Simulation summary

According to PET-OMat-S (machine-learned potential), GeSi3C3Sn in P3m1 has a formation energy of 0.37 eV per atom.

According to PBE+D3(BJ), PbVO3 in P4mm (no spin) has a volume of 11.6 Å³ per atom. Experiment gives PbVO3 (P4mm) a volume of 13.53 Å³/atom (300 K, diffraction).

At the GW (G0W0@PBE) level, ScAlO3 in Cm shows a theoretical band gap of 6.65 eV.

At the DFT (LDA) level, trigonal Ge2SiSn3 in P3m1 shows a formation energy of 0.08 eV per atom.

At the PBE+D3(BJ) level, 1T-platinum diselenide shows a density of states within about 0.2 eV of the Fermi level of 0.245 states/eV per atom, a shear modulus (Hill average) of 43.76 GPa, a Young's modulus (Hill average) of 108.7 GPa, an elastic constant C11 of 192.4 GPa, an elastic constant C12 of 61.77 GPa and an elastic constant C13 of 42.91 GPa.

According to DFT-PBE, orthorhombic Ge3SiTa2 in Amm2 has a density of 10.48 g/cm³, a mean distance to the nearest neighbour of 2.753 Å, a lattice constant a of 4.773 Å, a lattice constant b of 4.770 Å, a lattice constant c of 8.458 Å and a mean distance from the Ta site to its 10 nearest neighbours of 2.777 Å.

At the revPBE level, rhombohedral HfMo4N6Zr in R3 (remark: doubtful: it includes the strain energy of another functional's geometry) shows a formation energy of -0.58 eV per atom.

At the PBE+D3(BJ) level, In4Se3S in P3m1 shows a volume of 28.7 Å³ per atom.